First-principles data

Li$_3$SnC$_2$ (Imm2, No. 44) by vdW-DF-C09 → V/N 17.1 Å³/atom
wurtzite InN (P63mc) by r2SCAN → V/N 15.6 Å³/atom [expt.: volume = 15.39 Å³/atom (diffraction)]
MnNbS$_4$ (P$\bar{6}$m2, No. 187) by PBE+D3(BJ) (remark: not the ground state) → V/N 17.0 Å³/atom
VMo$_2$N$_3$ (P$\bar{6}$m2, No. 187) by SevenNet-0 (machine-learned potential) → V/N 9.7 Å³/atom
MoIr (P$\bar{3}$m1, No. 164) by PET-OMAD-S (machine-learned potential) → V/N 14.7 Å³/atom [expt.: MoIr (Pmma): volume = 14.64 Å³/atom (diffraction)]
SnPb$_2$Ge$_3$ (I$\bar{4}$m2, No. 119), +4.5% uniaxial strain along [100] by PET-MAD-S 1.6 (machine-learned potential) → V/N 31.7 Å³/atom
LiTb$_4$CrO$_8$ (Cmmm, No. 65) by PBE+U → V/N 11.9 Å³/atom
2H-SiC (P63mc) by rSCAN → V/N 10.3 Å³/atom [expt.: volume = 10.34 Å³/atom (diffraction)]